Computed values

PBE0@PBE run on Al3P2Sb [Cc] finished: calculated electronic band gap = 2.49 eV
DFT-LDA run on NiPd [R-3m], ε_biax = -2% in the (0001) plane finished: calculated electronic band gap = 0.00 eV
DFT-LDA run on CN2TaW2 [P3m1] finished: calculated electronic band gap = 0.00 eV
GGA-PBEsol run on cubic H2Lu, ε_biax = +1% in the (111) plane finished: calculated electronic band gap = 0.00 eV [measured: unstrained H2Lu (cubic fluorite, Fm-3m): band gap 0 eV (metallic, no gap)]